{"formula": "HfZr4Ag", "sg": "P4/mmm", "xc": "r²SCAN", "formation energy [eV per atom]": 0.0}
{"formula": "tetragonal CsK₂SbO₄", "sg": "I4̄2m", "case": "5 GPa", "xc": "PBEsol", "cell volume per atom [Å3/atom]": 19}
{"formula": "tetragonal Fe₂CoPtNi₂", "sg": "P4mm", "case": "biaxially strained by -1.6% in the (110) plane", "xc": "PBEsol+DMFT", "long-time d-shell moment in the paramagnet (maximum over sites) [Bohr magnetons]": 2.442, "largest instantaneous d-shell magnetic moment [Bohr magnetons]": 2.711}
{"formula": "rhombohedral BaLi₄As₂", "sg": "R3̄m", "xc": "r²SCAN", "crystallographic density D_x [g/cm^3]": 3.612, "mean nearest-neighbour (NN) spacing [Å]": 2.723, "cell length a [Å]": 4.472, "unit-cell edge length c [Å]": 25.07, "mean first-shell distance at the Li site [Å]": 2.978}
{"formula": "trigonal BaSi2", "sg": "P-3m1", "xc": "LDA", "remark": "without LO-TO splitting", "highest-frequency Γ mode without LO–TO splitting [cm⁻¹]": 423, "observed": "BaSi2 (orthorhombic, Pnma): highest zone-centre phonon 486 cm⁻¹ (film, Raman microscopy)"}
{"formula": "RbKS5", "sg": "Cm", "xc": "EV93", "calculated energy gap [eV]": 1.8}
{"formula": "cubic RuPt", "sg": "Pm3̄m", "xc": "r²SCAN", "remark": "without LO-TO splitting", "highest-frequency Γ mode without LO–TO splitting [cm⁻¹]": 162}
{"formula": "orthorhombic Hf₃Cu₂Ag", "sg": "Cmm2", "xc": "LDA", "remark": "doubtful: it includes the strain energy of another functional's geometry", "formation energy [eV per atom]": -0.1}
{"formula": "Ga2Al3N5", "sg": "R3m", "case": "-2.4% biaxial strain in the (0001) plane", "xc": "GW (G0W0 from r²SCAN)", "calculated direct band gap [eV]": 4.663, "observed": "Al0.6Ga0.4N (alloy, wurtzite, P63mc): band gap 4.72 eV (film, 295 K, optical transmission)"}
{"formula": "hexagonal KTlO₂", "sg": "P6₃/mmc", "xc": "r²SCAN+D3(BJ)-ATM", "static dielectric constant": 12}
{"formula": "Co2NiCu3Sn6", "sg": "R-3", "case": "at 4 GPa", "xc": "HSE06", "calculated energy gap [eV]": 0.0}
{"formula": "orthorhombic Pt₅Ag₃", "sg": "Cmmm", "xc": "PET-OMat-S (machine-learned potential)", "formation energy [eV per atom]": 0.0}